Calculated properties

compound; symmetry; case; experiment; theory; remark; result
Hf2TiWSi4; Pmmm; pressurized to 12 GPa; -; r2SCAN; -; average volume per atom 14.7 Å3/atom
Cu2Tl2SSe3; C2; -; -; r2SCAN; doubtful; mean density of states in a window of roughly ±0.2 eV centred on E_F 0.041 states/eV per atom
ZrTiO4 (zirconium titanate); P2_1; -; ZrTiO4 (alloy, Pbcn): band gap = 3.65 eV (diffuse reflectance at room temperature); PBEsol; -; calculated minimum direct band gap 2.644 eV
GaAlB2N4; Amm2; uniaxially strained by +1% along [100]; -; GW (G0W0 from PBE); -; calculated band gap 4.50 eV
Sr3LaSi8; R32; -; -; RPBE; -; mean density of states in a window of roughly ±0.4 eV centred on E_F 0.355 states/eV per atom
WS2; P63/mmc; -2% biaxial strain in the (0001) plane; unstrained WS2 (P63/mmc): volume = 17.68 Å³/atom (diffraction); GFN1-xTB (tight binding); -; average volume per atom 16.5 Å3/atom
TiSSe; R3m; -; -; PBE+D3(BJ); -; "ρ 4.524 g/cm3; mean NN distance 2.466 angstrom; length of lattice vector a 3.375 angstrom; c-axis lattice parameter 17.74 angstrom; mean distance d_avg of the 6 nearest atoms from the Ti site 2.495 angstrom"
CaCdCl4; -; atomically thin sheet, in the CaZnCl4 lattice; -; PBEsol; -; "mean NN distance 2.631 angstrom; thickness between the outermost atoms 3.044 angstrom; mean distance d_avg of the 6 nearest atoms from the Cd site 2.621 angstrom"
zinc-blende SiGe; F-43m; +0.5% biaxial strain in the (001) plane; Si0.5Ge0.5 (diamond-type random alloy, Fd-3m): highest zone-centre phonon = 490 cm⁻¹ (film, 300 K, Raman scattering); PBEsol; without LO-TO splitting; highest Γ-point phonon frequency 405 1/cm
α′-CoFe; -; +2% isotropic strain within the (001) plane; unstrained CoFe (Pm-3m): volume = 11.66 Å³/atom (diffraction); SevenNet-l3i5 (machine-learned potential); -; average volume per atom 11.5 Å3/atom
CrN (chromium nitride); I4/mmm; -; -; r²SCAN+rVV10; -; "mean density of states in a window of roughly ±0.2 eV centred on E_F 0.600 states/eV per atom; average electron speed at the Fermi level 3.292 10⁵ m/s"
Heusler MnPd2Ge; Fm-3m; +3% biaxial strain in the (001) plane, other dimensions held; -; PBEsol; -; "mean NN distance 2.704 angstrom; d_min(Pd–first shell) 2.704 angstrom; maximum first-shell Pd–neighbour separation r_max 2.704 angstrom"
Hf2Ti2C3N; R3m; uniaxially strained by +1.6% along [1-100]; -; PBE; -; "mean density of states in a window of roughly ±0.2 eV centred on E_F 0.189 states/eV per atom; strain energy per atom 3.802 meV atom⁻¹; uniaxial stress (+ tensile, − compressive) 6.796 GPa"
La2Ag2ZnSn; Pc; -; -; PET-OMat-S (machine-learned potential); -; average volume per atom 25.4 Å3/atom
MgZnO2; P-4m2; +4.5% shear strain between [100] and [001]; MgZnO2 (alloy, P63mc): band gap = 4.5 eV (film); HSE06@PBE; -; calculated minimum direct band gap 3.530 eV
SnZnSSe; -; atomically thin sheet; -; PW91; -; calculated band gap 0.27 eV
Ni (nickel); -; -; saturation moment per atom = 0.61 μB (fcc, 298 K); optB86b-vdW; -; net spin moment 0.61 μ_B/atom
rock salt scandium nitride; -; in the HfN lattice; unstrained ScN (Fm-3m): band gap = 0.9 eV; LDA (VWN); -; calculated band gap 0.00 eV
La2ScRuO6; Fm-3m; -; -; MACE-MPA-0 (machine-learned potential); -; min. optical phonon freq. at Γ (imag. as negative) -234.8 1/cm
SnGe6Si; Pm; -; -; GFN1-xTB (tight binding); -; average volume per atom 24.9 Å3/atom
B4 magnesium oxide; -; -; MgO (halite structure, Fm-3m): density = 3.581 g/cm³ (calculated from X-ray cell); PBEsol; -; "ρ 2.814 g/cm3; mean NN distance 1.978 angstrom; length of lattice vector a 3.308 angstrom; c-axis lattice parameter 5.020 angstrom; mean distance d_avg of the 4 nearest atoms from the Mg site 1.982 angstrom"
SnSi7; R3; -; -; r2SCAN; -; average volume per atom 19.8 Å3/atom
R8 silicon; -; -; Si (Fd-3m): density = 2329 kg/m³ (293 K); PBE; -; "ρ 2.561 g/cm3; mean NN distance 2.366 angstrom; length of lattice vector a 9.442 angstrom; c-axis lattice parameter 5.660 angstrom; mean distance d_avg of the 4 nearest atoms from the Si site 2.383 angstrom"
PtSe2; -; sheet; -; PET-OMAD-S (machine-learned potential); -; average two-dimensional elastic modulus E_2D 49.74 N/m